Calculated properties

Q: What does r²SCAN give for RhAuNi$_2$Ge$_2$ in P4mm?
A: The cell parameter a is 3.655 Å, the cell parameter along the c axis is 6.171 Å, the ρ$_{calc}$ is 11.33 g/cc, the mean nearest-neighbor separation is 2.392 Å and the Au–neighbour distance averaged over the 13 closest atoms is 2.855 Å.

Q: What does r²SCAN give for Ni$_2$Ga$_2$Al in P$\bar{3}$m1 ((0001)-plane biaxial strain: +0.5%)?
A: The cell parameter a is 4.034 Å, the cell parameter along the c axis is 4.828 Å, the ρ$_{calc}$ is 6.926 g/cc, the mean nearest-neighbor separation is 2.411 Å, the shortest Ga–X distance (X in the first shell) is 2.407 Å and the largest Ga–ligand distance in the first coordination shell is 2.897 Å.

Task: estimate the GGA-PBEsol result for Sr$_2$AuSb in P4/mmm.
Answer: cell parameter a 5.448 Å, cell parameter along the c axis 3.940 Å, ρ$_{calc}$ 7.015 g/cc and mean nearest-neighbor separation 3.362 Å

Experimentally, LiAlGe (F-43m) has a = 5.977 Å (MgAgAs type).
Task: estimate the GGA-PBEsol result for LiAlGe in F$\bar{4}$3m.
Answer: cell parameter a 5.956 Å, ρ$_{calc}$ 3.349 g/cc and mean nearest-neighbor separation 2.579 Å

Q: What does r²SCAN give for Nb$_4$Pd in C2/m?
A: The cell parameter a is 13.40 Å, the cell parameter along the b axis is 4.707 Å, the cell parameter along the c axis is 2.757 Å, the ρ$_{calc}$ is 9.191 g/cc, the mean nearest-neighbor separation is 2.743 Å and the angle between the a and c axes of the conventional cell is 96.83 degrees.

Task: estimate the r²SCAN result for AlBP$_2$ in Pmn2$_1$ (+1.5% [100] uniaxial strain).
Answer: cell parameter a 3.522 Å, cell parameter along the b axis 6.294 Å, cell parameter along the c axis 5.731 Å, ρ$_{calc}$ 2.607 g/cc, mean nearest-neighbor separation 2.076 Å and shortest B–X distance (X in the first shell) 1.973 Å

Experimentally, AgInS2 (chalcopyrite, I-42d) has a density of 5 g/cm³ (low-temperature form).
Task: estimate the r²SCAN result for AgInS$_2$ (silver indium sulfide) in P$\bar{4}$m2.
Answer: cell parameter a 4.021 Å, cell parameter along the c axis 6.074 Å, ρ$_{calc}$ 4.849 g/cc and mean nearest-neighbor separation 2.504 Å

Task: estimate the r²SCAN result for WPt$_4$ in I4/m.
Answer: cell parameter a 6.248 Å, cell parameter along the c axis 3.898 Å, ρ$_{calc}$ 21.04 g/cc, mean nearest-neighbor separation 2.740 Å and W–neighbour distance averaged over the 12 closest atoms 2.768 Å

Q: What does r2SCAN+D3(BJ) give for Ga$_2$TeS in R3m (P = 4 GPa)?
A: The cell parameter a is 3.767 Å, the cell parameter along the c axis is 22.92 Å, the ρ$_{calc}$ is 5.289 g/cc, the mean nearest-neighbor separation is 2.424 Å, the shortest S–X distance (X in the first shell) is 2.377 Å and the largest S–ligand distance in the first coordination shell is 2.377 Å.

Task: estimate the r²SCAN result for Ca$_2$Pb$_3$O$_8$ in C2/m (P = 15 GPa).
Answer: cell parameter a 11.01 Å, cell parameter along the b axis 6.433 Å, cell parameter along the c axis 5.370 Å, ρ$_{calc}$ 7.797 g/cc and mean nearest-neighbor separation 2.137 Å

Experiment gives BN (h-BN, P63/mmc) at ambient pressure a density of 2.27 g/cm³. Experiment gives BN (hexagonal (h-BN), P63/mmc) at ambient pressure a = 2.504, c = 6.666 Å.
Task: estimate the r2SCAN+rVV10 result for hexagonal boron nitride (P = 2 GPa).
Answer: cell parameter a 2.498 Å, cell parameter along the c axis 6.214 Å, ρ$_{calc}$ 2.454 g/cc, mean nearest-neighbor separation 1.442 Å, shortest N–X distance (X in the first shell) 1.442 Å and largest N–ligand distance in the first coordination shell 1.442 Å

Q: What does r²SCAN give for double perovskite Ba2CdWO6 in Fm-3m?
A: The cell parameter a is 8.363 Å, the ρ$_{calc}$ is 7.574 g/cc and the mean nearest-neighbor separation is 2.162 Å.

Task: estimate the GGA-PBEsol result for TaPd$_2$ in Cmcm.
Answer: cell parameter a 8.359 Å, cell parameter along the b axis 4.730 Å, cell parameter along the c axis 4.706 Å, ρ$_{calc}$ 14.06 g/cc, mean nearest-neighbor separation 2.694 Å and Pd–neighbour distance averaged over the 10 closest atoms 2.755 Å

Experimentally, Mg3BN3 (hexagonal, Mg3BN3(I), low-pressure phase, P63/mmc) has a density of 2.39 g/cm³.
Task: estimate the r²SCAN result for Mg$_3$BN$_3$ (magnesium boron nitride) in P4/mmm (P = 8 GPa).
Answer: cell parameter a 3.018 Å, cell parameter along the c axis 7.709 Å, ρ$_{calc}$ 2.974 g/cc, mean nearest-neighbor separation 1.727 Å, shortest Mg–X distance (X in the first shell) 1.986 Å and largest Mg–ligand distance in the first coordination shell 2.200 Å

Q: What does r²SCAN give for BeCdO$_2$ in I$\bar{4}$2d (P = 4.5 GPa)?
A: The cell parameter a is 4.657 Å, the cell parameter along the c axis is 7.477 Å, the ρ$_{calc}$ is 6.285 g/cc, the mean nearest-neighbor separation is 1.788 Å, the shortest Be–X distance (X in the first shell) is 1.646 Å and the largest Be–ligand distance in the first coordination shell is 1.646 Å.

As measured, ZnP2 (P43212) has a = 5.08, c = 18.69 Å (primitive tetragonal, X-ray diffraction) and a density of 3.51 g/cm³ (tetragonal).
Task: estimate the r²SCAN result for α-zinc diphosphide.
Answer: cell parameter a 5.059 Å, cell parameter along the c axis 18.44 Å, ρ$_{calc}$ 3.585 g/cc, mean nearest-neighbor separation 2.232 Å, shortest Zn–X distance (X in the first shell) 2.349 Å and largest Zn–ligand distance in the first coordination shell 2.399 Å

Q: What does HSE06 give for Cs2SnZn2Te4 in C2/m?
A: The cell parameter a is 17.10 Å, the cell parameter along the b axis is 4.545 Å, the cell parameter along the c axis is 8.976 Å, the ρ$_{calc}$ is 5.165 g/cc, the mean nearest-neighbor separation is 2.980 Å and the angle between the a and c axes of the conventional cell is 109.0 degrees.

Task: estimate the r²SCAN result for CsRbInGaO$_4$ in I$\bar{4}$ (P = 3 GPa).
Answer: cell parameter a 6.030 Å, cell parameter along the c axis 7.816 Å, ρ$_{calc}$ 5.456 g/cc, mean nearest-neighbor separation 2.134 Å, shortest Cs–X distance (X in the first shell) 2.879 Å and largest Cs–ligand distance in the first coordination shell 2.879 Å

Task: estimate the r²SCAN result for Mo$_5$Al in P2/m.
Answer: cell parameter a 4.398 Å, cell parameter along the b axis 3.192 Å, cell parameter along the c axis 6.947 Å, ρ$_{calc}$ 9.090 g/cc, mean nearest-neighbor separation 2.695 Å and Al–neighbour distance averaged over the 14 closest atoms 2.896 Å

Q: What does r²SCAN give for Zr$_2$CuAs$_4$ in P$\bar{4}$m2 ((001)-plane biaxial strain: -0.75%)?
A: The cell parameter a is 3.737 Å, the cell parameter along the c axis is 9.238 Å, the ρ$_{calc}$ is 7.024 g/cc, the mean nearest-neighbor separation is 2.585 Å, the shortest Cu–X distance (X in the first shell) is 2.390 Å and the largest Cu–ligand distance in the first coordination shell is 2.390 Å.

Task: estimate the r²SCAN result for MgHgTe$_2$ in I$\bar{4}$2d (P = 1 GPa).
Answer: cell parameter a 6.447 Å, cell parameter along the c axis 13.00 Å, ρ$_{calc}$ 5.902 g/cc, mean nearest-neighbor separation 2.785 Å, shortest Hg–X distance (X in the first shell) 2.828 Å and largest Hg–ligand distance in the first coordination shell 2.828 Å

Q: What does r²SCAN give for CsRbK2Cl4 in P2/m?
A: The cell parameter a is 8.008 Å, the cell parameter along the b axis is 4.613 Å, the cell parameter along the c axis is 8.076 Å, the ρ$_{calc}$ is 2.584 g/cc, the mean nearest-neighbor separation is 3.215 Å and the angle between the a and c axes of the conventional cell is 109.2 degrees.

Task: estimate the r²SCAN result for La$_6$As$_2$SbBi$_3$ in C2/m (P = 1.5 GPa).
Answer: cell parameter a 19.85 Å, cell parameter along the b axis 4.542 Å, cell parameter along the c axis 9.124 Å, ρ$_{calc}$ 7.192 g/cc, mean nearest-neighbor separation 3.158 Å and shortest La–X distance (X in the first shell) 3.104 Å

In experiments on LaMn2Si2 (I4/mmm), a = 4.108, c = 10.685 Å (diffraction).
Task: estimate the r²SCAN result for LaMn$_2$Si$_2$ in I4/mmm (remark: doubtful).
Answer: cell parameter a 4.003 Å, cell parameter along the c axis 10.88 Å and mean nearest-neighbor separation 2.557 Å